First-principles data

AgMnO2 [C2/m] / DFT (PBEsol) (remark: not the ground state) / near-Fermi-level density of states (DOS, window half-width ≈ 0.2 eV): 0.185 states/eV per atom / average electron speed at the Fermi level: 2.180 10⁵ m/s / degree of spin polarisation around E_F: 18.98 % / maximum spin magnetic moment on a single atom: 3.309 μB
Sr-Mg-Ag-Zn compound SrMgAg₂Zn₂ [P3̄m1] / r²SCAN+SOC / near-Fermi-level density of states (DOS, window half-width ≈ 0.2 eV): 0.403 states/eV per atom
Ti₄CSb₂P [P3̄m1] / DFT-LDA / near-Fermi-level density of states (DOS, window half-width ≈ 0.2 eV): 0.640 states/eV per atom
TaInS2 [P-6m2], -1.2% uniaxial strain along [0001] / hybrid DFT (HSE06) / near-Fermi-level density of states (DOS, window half-width ≈ 0.2 eV): 0.322 states/eV per atom / average electron speed at the Fermi level: 4.759 10⁵ m/s
Nb₄ZnAlC₂ (niobium zinc aluminum carbide) [P6̄m2] / HSEsol / near-Fermi-level density of states (DOS, window half-width ≈ 0.2 eV): 0.360 states/eV per atom
SrNi₂As₂ (strontium nickel arsenide) [I4/mmm], +3% biaxial strain parallel to (100), zero out-of-plane strain / OFR2 / near-Fermi-level density of states (DOS, window half-width ≈ 0.2 eV): 0.643 states/eV per atom / energy relative to the unstrained structure: 14.70 meV atom⁻¹ / half-trace of the in-plane stress tensor (compression negative): 4.545 GPa
Ti-Ir-Ga compound TiIr₂Ga [P4/mmm] / DFT (PBEsol) / near-Fermi-level density of states (DOS, window half-width ≈ 0.2 eV): 0.541 states/eV per atom / average electron speed at the Fermi level: 5.348 10⁵ m/s / VRH shear modulus G: 97.70 GPa / Young's modulus (Voigt–Reuss–Hill average): 259.0 GPa / C11: 414.7 GPa / C12: 132.3 GPa
SrNi₂P₂ (strontium nickel phosphide) [I4/mmm] / DFT-LDA (remark: doubtful: it relaxed to a cell whose proportions differ from the given one's by over 8%) / near-Fermi-level density of states (DOS, window half-width ≈ 0.2 eV): 0.614 states/eV per atom
Mn-Fe-Al compound MnFe₂Al [Fm3̄m], fixed MnFe₂Ga cell / DFT-LDA / near-Fermi-level density of states (DOS, window half-width ≈ 0.2 eV): 0.720 states/eV per atom / average electron speed at the Fermi level: 1.030 10⁵ m/s / degree of spin polarisation around E_F: 82.71 % / maximum spin magnetic moment on a single atom: 2.023 μB
Pd-Ag compound Pd₅Ag₃ [Cmmm] / LDA (VWN) / near-Fermi-level density of states (DOS, window half-width ≈ 0.2 eV): 0.859 states/eV per atom
Y-Cu-Al compound YCuAl₂ [Cmcm] / hybrid DFT (HSE06) / near-Fermi-level density of states (DOS, window half-width ≈ 0.2 eV): 0.297 states/eV per atom
Zr-Au-Al compound ZrAuAl₅ [P4/mmm] / r²SCAN-L / near-Fermi-level density of states (DOS, window half-width ≈ 0.2 eV): 0.405 states/eV per atom
ordered NiTe₀.₂₅S₀.₇₅ [Pm], +1.5% uniaxial strain parallel to [100] / TM / near-Fermi-level density of states (DOS, window half-width ≈ 0.2 eV): 0.740 states/eV per atom
Sr-Ga-Bi compound SrGa₂Bi [P4/mmm] / WC / near-Fermi-level density of states (DOS, window half-width ≈ 0.2 eV): 0.506 states/eV per atom
CuGaAl [P4/nmm] / optB86b-vdW / near-Fermi-level density of states (DOS, window half-width ≈ 0.2 eV): 0.294 states/eV per atom
Zr-Ir-Ag-Al compound Zr₃Ir₂AgAl₃ [P6̄2m] / DFT (PBEsol) / near-Fermi-level density of states (DOS, window half-width ≈ 0.2 eV): 0.295 states/eV per atom / VRH shear modulus G: 67.74 GPa / Young's modulus (Voigt–Reuss–Hill average): 177.9 GPa / C11: 257.1 GPa / C12: 99.50 GPa / C13: 136.7 GPa
Nb₄N₅ (niobium nitride) [I4/m], under biaxial strain of +0.8% in the (001) plane / DFT-LDA / near-Fermi-level density of states (DOS, window half-width ≈ 0.2 eV): 0.234 states/eV per atom
Ta-Co-Al compound TaCo₂Al [P4/mmm] / hybrid DFT (HSE06) / near-Fermi-level density of states (DOS, window half-width ≈ 0.2 eV): 0.433 states/eV per atom / average electron speed at the Fermi level: 6.706 10⁵ m/s
hcp Co [P63/mmc], +2% uniaxial strain along [1-100], other dimensions held / mBEEF / near-Fermi-level density of states (DOS, window half-width ≈ 0.2 eV): 0.809 states/eV per atom / degree of spin polarisation around E_F: -69.02 % / maximum spin magnetic moment on a single atom: 1.785 μB / energy relative to the unstrained structure: 3.271 meV atom⁻¹ / uniaxial stress (+ tensile, − compressive): 5.606 GPa [experiment: unstrained Co (P63/mmc): ordered moment = 1.71 μB (powder, for Co)]
Ti₂FeIr₂PdAl₂ [P4̄m2], +2% biaxial strain parallel to (001), zero out-of-plane strain / MN15-L (remark: doubtful) / near-Fermi-level density of states (DOS, window half-width ≈ 0.2 eV): 0.579 states/eV per atom / degree of spin polarisation around E_F: -11.77 % / maximum spin magnetic moment on a single atom: 2.591 μB
InAu2Sb [R-3m], +2.4% uniaxial strain along [1-100] / DFT (PBEsol) / near-Fermi-level density of states (DOS, window half-width ≈ 0.2 eV): 0.440 states/eV per atom / average electron speed at the Fermi level: 10.77 10⁵ m/s / uniaxial stress (+ tensile, − compressive): -0.669 GPa
PtTe5 [Cmmm], at 4.5 GPa / optB88-vdW / near-Fermi-level density of states (DOS, window half-width ≈ 0.2 eV): 0.376 states/eV per atom
Zn-Cu compound ZnCu₂ [Fd3̄m] / DFT (PBEsol) / near-Fermi-level density of states (DOS, window half-width ≈ 0.2 eV): 0.379 states/eV per atom
Ta2SiP3 [P-4m2], on the lattice of Hf2SiP3 / DFT (r2SCAN) / near-Fermi-level density of states (DOS, window half-width ≈ 0.2 eV): 0.265 states/eV per atom / direction-averaged Drude plasma frequency: 3.477 eV / in-plane Drude plasma frequency: 4.051 eV / Drude plasma frequency for light polarized along c: 1.859 eV / ρ × λ (directional average): 24.13 10⁻¹⁶ Ω m² / ab-plane ρ × λ: 18.03 10⁻¹⁶ Ω m²